the Hubbard-I limit (on PBEsol, with multiplets scaled to measurement) gives Ba2EuBiO6 [Fm-3m] a CT energy (filled bands → 4f) of 3.5 eV and a rare-earth valence (Hubbard-I) of 3.